MgB7 (Imma), Sn substituting for B (site 5 of 5), 1 in 56 | HSE06 | substitution energy E<sub>sub</sub>: 7.00 eV
W3MoCrN5 (P3m1), Ta substituting for W (site 2 of 3), 1 in 12 | rVV10 | electronic DOS in a window of about ±0.4 eV centered on the Fermi energy: 0.640 states/eV per atom
4H-Ag (P63/mmc), (11-20) surface, 4.3 Å film | HSE06 | workfunction: 4.18 eV [experiment: Ag (Fm-3m): work function = 4.35 eV (UPS)]
Cu2 Hg1 S4 Si1 (No. 31), Bi<sub>Hg</sub> defect, 1 out of 4 | SCAN (remark: doubtful: a missing or small moment may come from starting with too little spin, or none) | computed width of the largest electronic gap close to E<sub>F</sub>: 0.755 eV | computed energy separation between the highest filled and lowest empty states: 0.000 eV
Al3 Cu1 Ge2 Y3 (No. 189), (10-10) surface, d<sub>slab</sub> = 12.0 Å | LDA | electronic DOS in a window of about ±0.2 eV centered on the Fermi energy: 0.464 states/eV per atom
Ni1 Pd3 (No. 123) | r2SCAN | a-axis length: 2.749 angstrom | cell length c: 7.384 angstrom
Os1 Ru3 Ta4 (No. 5) | PET-MAD-S 1.6 (machine-learned potential) | isotropic aggregate V<sub>S</sub>: 2.439 km/s | θ<sub>D</sub> from the mean sound velocity: 322.7 K
SnPtS2Se2, neutral S-on-Se antisite (next to 1 Pt and 2 Sn) in a sheet, 36-atom cell | r²SCAN+D3(BJ)-ATM (remark: doubtful) | EA: 4.60 eV
Ge3 La2 Mg1 Ni4 (No. 115), V<sub>La</sub><sup>0</sup> defect, relative to the pure elements, supercell of 30 atoms | r²SCAN+rVV10 | E<sub>form</sub>: 4.45 eV
Fe2 Ge1 Si1 (No. 123) | r2SCAN | ΔE<sub>f</sub>: 0.05 eV per atom
Cs1 S1 (No. 189) | TPSS | hole effective mass (harmonic mean over directions): 2.025 m_e
InGaO<sub>3</sub> II, Hg<sub>In</sub> defect, 1 out of 8 | HSE06 (remark: doubtful: it includes the strain energy of another functional's geometry) | substitution energy E<sub>sub</sub>: 5.52 eV
Al6 Co1 Cu2 Ir1 (No. 156), Au<sub>Ir</sub> defect, 1 out of 4 | SOGGA | electronic DOS in a window of about ±0.4 eV centered on the Fermi energy: 0.261 states/eV per atom
Al1 Ba1 Ge1 Zn2 (No. 107), V<sub>Ge</sub><sup>0</sup> defect, 25-atom simulation cell | r2SCAN | average outward displacement of the defect's nearest neighbors: 0.327 angstrom | largest atomic shift in the host crystal: 0.423 angstrom
Al1 In1 S2 (No. 140) | r²SCAN+D4 | ΔE<sub>f</sub>: -1.07 eV per atom
TiIr2Ga (P4/mmm), neutral Ti-on-Ir antisite, 32-atom cell | r2SCAN | electronic DOS in a window of about ±0.4 eV centered on the Fermi energy: 0.468 states/eV per atom
W2O3 (R-3c) | PBEsol | volume: 10.5 Å^3/atom
Cd1 Mg1 Te3 Zn1 (No. 44), (010) surface, d<sub>slab</sub> = 11.2 Å | r2SCAN | computed E<sub>g</sub> (direct): 2.188 eV
Bi3 Sb1 Se3 Te3 (No. 8), Pb<sub>Bi</sub> defect (site 2 of 3), 1 out of 9 | r²SCAN+D3(BJ) | a-axis length: 7.314 angstrom | unit-cell parameter b: 4.219 angstrom | cell length c: 20.41 angstrom | average distance from the dopant site to its 6 nearest neighbors: 3.153 angstrom | relative variation of the volume per atom: -0.047 %
brownmillerite Sr2In2O5 (Ima2), P substituting for O (site 1 of 3), 1 in 20 | HSE06 | computed energy separation between the highest filled and lowest empty states: 1.322 eV | net μ<sub>spin</sub> per cell: 1 μ_B | maximum site-projected spin moment: 0.374 μ_B
As3 Cd1 Cs1 Mg3 (No. 25), As<sub>Mg</sub><sup>0</sup> defect (site 1 of 3), 32-atom simulation cell | SCAN | computed width of the largest electronic gap close to E<sub>F</sub>: 0.223 eV | computed energy separation between the highest filled and lowest empty states: 0.183 eV
α-Al<sub>2</sub>O<sub>3</sub> (No. 167), Fe<sub>Al</sub> defect, 1 out of 16 | PBEsol (remark: doubtful: two programs disagree under PBEsol) | net μ<sub>spin</sub> per cell: 5 μ_B | maximum site-projected spin moment: 3.992 μ_B
Na2 Se3 Zr1 (No. 12), (010) surface, d<sub>slab</sub> = 12.0 Å | r2SCAN | computed E<sub>g</sub> (direct): 1.327 eV
hcp Co (P63/mmc), (0001) surface, 17.9 Å film | EAM (force field) | surface energy: 2.31 J m⁻² [experiment: Co (β (HCP), P63/mmc): mean surface energy = 2.1 J/m²]